Simulation summary

Q: What does MS2 give for WPt6Ga in P4/mmm, No. 123?
A: The E_f is -0.35 eV/atom.

When TiAg (P4/nmm) is measured, the formation enthalpy is -3.199 kJ/mol (powder, direct synthesis calorimetry).
Q: What does DFT (r2SCAN) give for TiAg in P4/mmm, No. 123?
A: The E_f is 0.12 eV/atom.

Task: estimate the PET-OMat-S (machine-learned potential) result for Hf2Co3NiSi4 in P-4m2, No. 115.
Answer: E_f -0.74 eV/atom

Q: What does DFT (PBEsol) give for Mg6LaSc in P4/mmm?
A: The E_f is -0.06 eV/atom.

Task: estimate the TM result for Na4SnPb3Br12 in I4/m, No. 87 (remark: doubtful: it includes the strain energy of another functional's geometry).
Answer: E_f -1.17 eV/atom

Task: estimate the GAM result for ZrRuSi in P4/nmm, No. 129 (remark: doubtful: it relaxed to a cell whose proportions differ from the given one's by over 8%).
Answer: E_f -0.92 eV/atom

Task: estimate the DFT (PBEsol) result for FeCo2Ni2Pt in Amm2, No. 38 (Amm2 atomic arrangement with 50% mixed pairs).
Answer: E_f -0.06 eV/atom

Q: What does TM give for TiMoCo3Pt3 in P-4m2 (remark: doubtful: it includes the strain energy of another functional's geometry)?
A: The E_f is -0.30 eV/atom.

Q: What does DFT (r2SCAN) give for Co3RuNi4 in P4/mmm, No. 123?
A: The E_f is 0.05 eV/atom.

Q: What does DFT (r2SCAN) give for Mg4In3Sn in P4/mmm?
A: The E_f is -0.12 eV/atom.

Q: What does WC give for CaZnSe2 in I-42d, No. 122?
A: The E_f is -1.21 eV/atom.

Task: estimate the vdW-DF-C09 result for LiCuCl3 in Cmc2_1, No. 36 (remark: doubtful: it includes the strain energy of another functional's geometry).
Answer: E_f -1.31 eV/atom

Task: estimate the DFT (PBEsol) result for Ti4PdCu in I422, No. 97.
Answer: E_f -0.17 eV/atom

Task: estimate the hybrid DFT (HSE06) result for Ba2RuHgN in P4/mmm.
Answer: E_f -0.40 eV/atom

In the lab, NiTiO3 (R-3) shows a formation enthalpy of -1201 kJ/mol (298 K).
Task: estimate the DFT (PBEsol) result for NiTiO3 in R32 (R32 order with 88% unlike pairs) (remark: not the ground state).
Answer: E_f -2.14 eV/atom

As measured, ZrSi (Pnma) has a formation enthalpy of -37 kcal/mol (FeB type, 298 K).
Q: What does DFT (PBEsol) give for FeB-type zirconium monosilicide?
A: The E_f is -1.03 eV/atom.